Calculated properties

Task: estimate the DFT-HSE06 result for CuErO2 (space group R-3m, rhombohedral) (remark: 4f levels left out).
Answer: calculated band gap 3.96 eV

Q: What does r2SCAN+rVV10 give for GaPr3O6 (space group Cmc2_1, orthorhombic) (remark: 4f levels left out)?
A: The calculated band gap is 4.22 eV.

As measured, Cu2GeS3 (Cc) has a band gap of 1.59 eV (exciton photoluminescence).
Q: What does DD-RSH-CAM with spin-orbit coupling give for monoclinic Cu2GeS3?
A: The calculated band gap is 1.53 eV.

Q: What does DFT-HSE06 give for CrLiBr4 (space group P2/c, monoclinic)?
A: The calculated band gap is 2.94 eV.

Q: What does r2SCAN0 give for Mg(IO3)2·H2O (space group P2_1/c, monoclinic)?
A: The calculated band gap is 6.41 eV.

Q: What does DD-r2SCANH with spin-orbit coupling give for K2CuNbS4 (space group Fddd)?
A: The calculated band gap is 3.73 eV.

Q: What does DFT-HSE06 give for GaZn2AgS4 (space group I-42m, tetragonal)?
A: The calculated band gap is 2.66 eV.

Task: estimate the DFT-HSE06 result for HgAg4Ge2S7 (space group Cc, monoclinic).
Answer: calculated band gap 1.64 eV